cubic KNbO3 by SevenNet-l3i5 (machine-learned potential) => average volume per atom 13 A^3/atom [measured: KNbO3 (P4mm): volume = 12.98 Å³/atom (diffraction)]
CsRbH2Cl4 in I422 by SCAN+rVV10 => average volume per atom 27 A^3/atom